First-principles data

We ran DFT (PBEsol) on CsNiCl3-type cesium cadmium bromide and found that its V/N is 33.8 Å³ per atom. As measured, CsCdBr3 (P63mc) has a volume of 34.87 Å³/atom (293 K, diffraction).